At the r²SCAN level, the hafnium titanium silicide HfTiSi (P4/nmm) (+0.8% [110] uniaxial strain) shows an average lateral strain of -0.165 %.

According to MACE-MPA-0 (machine-learned potential), the Ti-Co-Al compound TiCoAl (I4mm) has a shear modulus (VRH average) of 52.76 GPa, a modulus of elasticity (Hill average) of 140.1 GPa, an elastic stiffness c11 of 212.5 GPa, an elastic stiffness c12 of 102.9 GPa, an elastic stiffness c13 of 111.6 GPa and an elastic stiffness c33 of 153.7 GPa.

At the LDA level, calcium thioaluminate (I422) shows a conduction-band effective mass of 0.46 mₑ.

At the r²SCAN level, half-Heusler MgNaP shows an average volume per atom of 21.0 Å3/atom.

At the PBEsol+SOC level, Ba2WO4 (I4/mmm) shows a density of states within about 0.2 eV of the Fermi energy of 0.347 states/eV per atom.

Measurements on SiC (P3m1) at ambient pressure find a volume of 10.34 Å³/atom (diffraction). At the MEAM (force field) level, 15R-silicon carbide (at 10 GPa) shows an average volume per atom of 9.9 Å3/atom.

At the HSEsol level, the La-Ag-Al compound LaAg₂Al₂ (I4/mmm) (at 3 GPa) shows an average volume per atom of 20.3 Å3/atom.

According to rVV10, the strontium lead oxide SrPbO₂ (Pmc2₁) has a ΔHf of -2.10 eV per atom.

According to PBEsol, the lanthanum magnesium germanide LaMg₄Ge₃ (P4/mmm) has an elastic stiffness c33 of 94.46 GPa, an elastic stiffness c44 of 24.45 GPa, a Voigt-Reuss-Hill Poisson ratio ν_VRH of 0.274, a polycrystalline longitudinal elastic wave velocity vl of 4.842 km/s, a polycrystalline transverse sound velocity of 2.700 km/s and a Debye temperature ΘD from the average sound velocity of 321.2 K.

According to PBEsol, the Ti-Rh compound Ti₅Rh₃ (P4/mmm) has a B0 of 181 GPa.

At the PET-OMAD-S (machine-learned potential) level, ordered TiSi₀.₅Ge₀.₅ (Amm2) shows a B0 of 137 GPa.

According to r²SCAN, the scandium gallium nitride Sc₂GaN₃ (P3̄m1) (under biaxial strain of +1% in the (0001) plane, other dimensions fixed) has a mean nearest-neighbour distance of 2.212 Å, a shortest N nearest-neighbour distance of 2.182 Å and a distance from nitrogen to the furthest atom in its first coordination sphere of 2.255 Å.

At the revTPSS level, tetragonal zircon bismuth vanadate (I4₁/amd) (+1.5% [001] uniaxial strain) shows an energy relative to the unstrained structure of 2.056 meV/atom and a uniaxial tensile stress (negative in compression) of 3.131 GPa.

According to HSE06, ZnPbCdMgSe₄ (I4̄) has a calculated minimum direct band gap of 2.827 eV.

According to PBEsol+D3(BJ), the lead mercury zinc selenide PbHg₂ZnSe₄ (Pm) has a calculated bandgap of 0.27 eV.

At the PET-OMat-S (machine-learned potential) level, Cd3SSeTe (Imm2) shows a shear modulus (VRH average) of 15.18 GPa, a modulus of elasticity (Hill average) of 40.78 GPa, a Voigt-Reuss-Hill Poisson ratio ν_VRH of 0.343, a polycrystalline longitudinal elastic wave velocity vl of 3.491 km/s, a polycrystalline transverse sound velocity of 1.707 km/s and a Debye temperature ΘD from the average sound velocity of 182.6 K.